First-principles data

At the r2SCAN level, Cu shows an average volume per atom of 11.5 Å^3/atom. As measured, Cu (Fm-3m) has a volume of 11.58 Å³/atom (diffraction).
At the PBEsol level, CuFeP (P-62m) (pressure: 6 GPa) shows a calculated VBM–CBM gap of 0.00 eV.
According to PBE0@PBE, ordered Ga0.5Al1.5O3 (R-3) has a calculated VBM–CBM gap of 7.31 eV. Experimentally, Ga0.5Al1.5O3 (alloy, R-3c) has a band gap of 7.88 eV (film, XPS energy-loss onset).
According to PBE+D3, InGaAs2 (Cm) has a formation energy from the elements of -0.29 eV atom⁻¹.